Pb2CdBr6 [P3m1] by LDA => atomic volume 30 Å³/atom
Hg$_{4}$Zn$_{4}$S$_{7}$Se [#156] by r2SCAN+D3(BJ) => atomic volume 23 Å³/atom
MgTiO$_{3}$ [#99] by PET-OMAD-S (machine-learned potential) => atomic volume 12 Å³/atom; vs lab value: MgTiO3 (R-3): volume = 10.25 Å³/atom (diffraction)
ordered Ba$_{0.5}$Sr$_{0.5}$F$_{2}$ [#166] by PET-MAD-S 1.6 (machine-learned potential) => atomic volume 18 Å³/atom
WMoS2Se2 [P3m1], -1% biaxial strain in the (0001) plane by PET-OMat-S+D3(BJ) (machine-learned potential) => atomic volume 18 Å³/atom
Hf$_{4}$MoN$_{5}$ [#166] by PBEsol => atomic volume 11 Å³/atom
GaP [#166] by RPBE+D3 => atomic volume 21 Å³/atom; vs lab value: GaP (F-43m): volume = 20.24 Å³/atom (diffraction)
ordered Si$_{3.5}$Ge$_{1.5}$C$_{2}$ [#160], at 1 GPa by rev-vdW-DF2 => atomic volume 14 Å³/atom
ordered In$_{0.375}$Al$_{0.625}$As [#156] by PBEsol => atomic volume 25 Å³/atom
Ga3AsSb2 [I-4m2], -1.5% biaxial strain in the (001) plane by LDA => atomic volume 25 Å³/atom
Cd2ZnSeTe2 [P3m1] by Stillinger-Weber (force field) => atomic volume 30 Å³/atom
HfSSe [P2/m] by PET-MAD-S 1.6+D3(BJ) (machine-learned potential) => atomic volume 24 Å³/atom
B1 LaN by PBE => atomic volume 19 Å³/atom; vs lab value: volume = 18.30 Å³/atom (diffraction)
Rb3LiO2 [Pn-3m] by r²SCAN => atomic volume 23 Å³/atom
Ga$_{2}$AlSb$_{3}$ [#119] by rSCAN => atomic volume 29 Å³/atom
Ta$_{2}$NbPS$_{10}$ [#25] by PBEsol (remark: doubtful: the cell's symmetry or starting geometry may have kept it from a lower structure) => atomic volume 21 Å³/atom
CrPdOSe [#6], -0.8% uniaxial strain along [001] by LDA => atomic volume 14 Å³/atom
Ti$_{3}$Ru$_{2}$Al$_{3}$ [#25], +1.6% uniaxial strain along [100] by PBE => atomic volume 15 Å³/atom
Hg$_{2}$GeSe$_{4}$ [#82] by CHGNet 0.3.0+D3(BJ) (machine-learned potential) => atomic volume 26 Å³/atom; vs lab value: volume = 25.87 Å³/atom (150 K, diffraction)
HgRuP$_{2}$ [#160] by rev-vdW-DF2 => atomic volume 21 Å³/atom
La4Zr3O12 [R-3] by PBE => atomic volume 14 Å³/atom
CuIn$_{4}$ [#139], +1% uniaxial strain along [001] by PET-MAD-S 1.6 (machine-learned potential) (remark: doubtful: it relaxed to a cell whose proportions differ from the given one's by over 8%) => atomic volume 22 Å³/atom
FeCo$_{2}$CSn [#123] by MACE-MPA-0 (machine-learned potential) => atomic volume 11 Å³/atom
ordered Zr$_{0.5}$Hf$_{0.5}$Se$_{2}$ [#123] by PBE => atomic volume 24 Å³/atom